Calculations on Ba4SrSn5O15 (P4/mmm, #123) with r2SCAN yield a bulk modulus B of 160 GPa.
Calculations on MnPt3 (I4/mmm) with r2SCAN yield a magnetization M of 0.00 μB/atom. Measurements on MnPt3 (Pm-3m) find a saturation moment per atom of 1.01 μB.